First-principles data

- Heusler MgNi$_2$In: WC calculated band gap 0.00 eV
- ordered Sr$_{0.5}$Ca$_{0.5}$AuSn (No. 164): PBEsol calculated band gap 0.00 eV
- ScAgZn$_2$ (No. 216): HSE03 calculated band gap 0.00 eV
- Ta3Ag2 (I4/mmm), (110) surface, 4.7 Å film: HISS calculated band gap 0.00 eV
- ZrNiCuAl (No. 187), (11$\bar{2}$0) surface, 8.3 Å film: PBEsol calculated band gap 0.00 eV
- ScNbSi (No. 129), (100) surface, 7.7 Å film: optB86b-vdW calculated band gap 0.00 eV
- VGaO$_3$ (No. 194), (10$\bar{1}$0) surface, 8.2 Å film: HSE06 calculated band gap 2.72 eV
- CaZn$_2$Sb$_2$ (No. 164), (10$\bar{1}$1) surface, 10.2 Å film: LDA calculated band gap 0.33 eV; vs observed: bulk CaZn2Sb2 (P-3m1): band gap 0.26 eV (polycrystal, thermal gap from the Seebeck maximum)
- OsTe$_2$ (No. 58), (100) surface, 10.5 Å film: HISS calculated band gap 0.00 eV
- Sc$_2$CuSe (No. 63), (110) surface, 10.8 Å film: r2SCAN calculated band gap 0.00 eV
- ordered Ba$_{0.5}$Sr$_{0.5}$Mg$_6$Zn$_4$ (No. 187): HSEsol calculated band gap 0.00 eV
- CoCuSn$_2$ (No. 187), (11$\bar{2}$0) surface, 8.0 Å film: HSE12s calculated band gap 0.00 eV